{"compound": "As₂Te₃", "space_group": "P2₁/c", "method": "r2SCAN+D4", "net moment [μB/atom]": 0.00}
{"compound": "LiBrF₄", "space_group": "P4/nmm", "method": "hybrid DFT (HSE06)", "calculated least direct gap [eV]": 4.94}
{"compound": "Ba₂YTaO₆", "space_group": "I4/m", "observed": "Ba2YTaO6 (Fm-3m): band gap = 4.6 eV (powder, diffuse reflectance)", "method": "an optimally tuned hybrid with spin-orbit coupling", "calculated band gap [eV]": 5.69}
{"compound": "C₂₆H₂₆O₂N₁₀S₁₄", "space_group": "P1̄", "method": "r2SCAN+D4", "energy of formation [eV/atom]": 0.04}
{"compound": "Ca4MgPdSi2", "space_group": "I4/mcm", "method": "DFT-PBEsol", "net moment [μB/atom]": 0.00}
{"compound": "WBi₃", "space_group": "Pnma", "method": "r2SCAN+rVV10", "net moment [μB/atom]": 0.00}
{"compound": "Ca₅La₃Ni₂Ti₄N₁₂", "space_group": "Amm2", "method": "DFT (r2SCAN)", "volume [Å³/atom]": 14.7}
{"compound": "Fe₂Se₃", "space_group": "P3̄m1", "method": "DFT (r2SCAN)", "volume [Å³/atom]": 21.0}
{"compound": "Ca₂Fe₃RuSi₄", "space_group": "P1", "method": "DFT (r2SCAN)", "bulk modulus [GPa]": 104}
{"compound": "Cs₆Te₂S", "space_group": "I4/mmm", "method": "r2SCAN+rVV10", "shear modulus [GPa]": 4, "Young's modulus [GPa]": 12}
{"compound": "Ba2WPN5", "space_group": "Pmc21", "method": "DFT (r2SCAN)", "energy of formation [eV/atom]": -0.96}
{"compound": "Cr₉Te", "space_group": "P3̄m1", "method": "r2SCAN+rVV10", "largest atomic moment [μB]": 2.91, "magnetisation [T]": 0.00, "size of the spin polarisation at Fermi level [%]": 0.00}
{"compound": "AuScGeO₅", "space_group": "P1̄", "method": "DFT (r2SCAN)", "calculated band gap [eV]": 2.11}
{"compound": "tetragonal HfO₂", "observed": "HfO2 (P21/c): shear modulus = 109.2 GPa (powder, sonic resonance at room temperature); HfO2 (monoclinic, P21/c): Young's modulus = 240 GPa (298 K)", "method": "DFT (r2SCAN)", "shear modulus [GPa]": 64, "Young's modulus [GPa]": 173}
{"compound": "Cu₃FeGaRh₃O₉", "space_group": "P3m1", "method": "r2SCAN+U+rVV10", "energy above competing phases [meV/atom]": 30}
{"compound": "NbMnGe", "space_group": "P6̄2m", "observed": "volume = 14.94 Å³/atom (diffraction)", "method": "DFT-PBEsol", "volume [Å³/atom]": 14.3}
{"compound": "NiRh₂O₄", "space_group": "Imma", "method": "r2SCAN+U", "largest atomic moment [μB]": 1.63, "magnetisation [T]": 0.00, "lead of parallel spins over the best other order [meV per magnetic atom]": -5}
{"compound": "Cs₂Au₂HgBi₂", "space_group": "C2/m", "method": "DFT (r2SCAN)", "density [g/cm³]": 6.53, "energy above competing phases [meV/atom]": 45, "cohesive energy [eV/atom]": 2.23}
{"compound": "CuMgV₂O₆", "space_group": "P2₁/c", "method": "r2SCAN+U", "calculated band gap [eV]": 0.70}
{"compound": "Mn2GaBi", "space_group": "P4/nmm", "method": "DFT (r2SCAN)", "largest atomic moment [μB]": 3.70, "magnetisation [T]": 0.00, "size of the spin polarisation at Fermi level [%]": 0.00, "lead of parallel spins over the best other order [meV per magnetic atom]": -37}
{"compound": "Re₄Mn", "space_group": "R3̄m", "method": "DFT (r2SCAN)", "shear modulus [GPa]": 138, "Young's modulus [GPa]": 353}
{"compound": "ScPtZn₂", "space_group": "Pmmn", "method": "DFT (r2SCAN)", "energy of formation [eV/atom]": -0.76}
{"compound": "Ti₂Co₂NiCuZnIn", "space_group": "P4/nmm", "method": "DFT (r2SCAN)", "remark": "the magnetic order is undecided", "net moment [μB/atom]": 0.00}
{"compound": "Mg₂SiO₄", "space_group": "Pbam", "method": "DFT (r2SCAN)", "net moment [μB/atom]": 0.00}